Simulation summary

[r²SCAN] orthorhombic Ba3GaN3HF [Pnma]: volume = 18.9 Å^3/atom
[r2SCAN+rVV10] rhombohedral ZnHfTaN3 [R3m]: volume = 11.3 Å^3/atom
[r2SCAN+rVV10] tetragonal In2BrCl2 [P4/mmm]: volume = 31.4 Å^3/atom
[optB86b-vdW] β-PdBi2: volume = 24.7 Å^3/atom; vs experiment: volume 24.46 Å³/atom (diffraction)
[GGA-PBEsol] tetragonal Mo2Si5 [I4/mmm]: volume = 13.3 Å^3/atom
[r²SCAN] trigonal Li2Zr3N4 [P-3m1]: volume = 11.2 Å^3/atom
[r2SCAN+rVV10] GaAlTe2 [P63mc]: volume = 30.8 Å^3/atom
[r²SCAN] Ti2O [Pbcn]: volume = 12.1 Å^3/atom
[r²SCAN] hexagonal LiCuSb [P63mc]: volume = 18.1 Å^3/atom
[r2SCAN+U] hexagonal NiB4O7 [P6522]: volume = 7.6 Å^3/atom
[r²SCAN] tetragonal HgAs4 [P41212]: volume = 25.1 Å^3/atom
[HSE06+D3] Pd3P4S2 [Pbca]: volume = 16.8 Å^3/atom
[r2SCAN+rVV10] triclinic Si2TeS [P1]: volume = 25.9 Å^3/atom
[vdW-DF3-opt2] orthorhombic hafnium pentatelluride [Pmmn]: volume = 34.5 Å^3/atom; vs experiment: HfTe5 (Cmcm): volume 32.95 Å³/atom (diffraction)
[r2SCAN+rVV10] orthorhombic Ti3Ru2RhSiP2 [Amm2]: volume = 13.8 Å^3/atom
[r²SCAN] Ti2WAl [P4/mmm]: volume = 16.1 Å^3/atom
[r2SCAN+rVV10] orthorhombic CdZnAs4 [F222]: volume = 22.9 Å^3/atom
[r²SCAN] orthorhombic La4SbO4Cl [Cmmm]: volume = 21.9 Å^3/atom
[r²SCAN] Ca7Si2Bi2 [R-3m]: volume = 33.0 Å^3/atom
[r2SCAN+U] Li7V2O6F3 [Cmcm]: volume = 9.8 Å^3/atom
[r²SCAN] Zr3N4 [Fd-3m]: volume = 13.6 Å^3/atom; vs experiment: Zr3N4 (I-43d): volume 10.94 Å³/atom (diffraction)
[r2SCAN+rVV10] cubic AlTa4S8 [F-43m]: volume = 18.9 Å^3/atom
[r²SCAN] rhombohedral NaZn2ScO4 [R-3m]: volume = 11.7 Å^3/atom
[r2SCAN+rVV10] rhombohedral SnGeTeSe [R3m]: volume = 27.5 Å^3/atom
[r²SCAN] monoclinic Cd2Si3Se7S [Cm]: volume = 30.1 Å^3/atom
[r²SCAN] Ni3Zr4S8 [P3m1]: volume = 18.1 Å^3/atom
[r2SCAN+rVV10] rhombohedral YBiTe3 [R-3m]: volume = 35.0 Å^3/atom
[r²SCAN] orthorhombic YSnSe3 [Imm2]: volume = 28.9 Å^3/atom
[r2SCAN+rVV10] hexagonal barium zinc germanate [P63]: volume = 15.5 Å^3/atom
[r2SCAN+rVV10] Ba5SrTe2O12 [P-1]: volume = 16.3 Å^3/atom
[r²SCAN] trigonal HfTi2N3 [P-3m1]: volume = 10.2 Å^3/atom
[r²SCAN] orthorhombic Sc3Pd [Cmcm]: volume = 21.9 Å^3/atom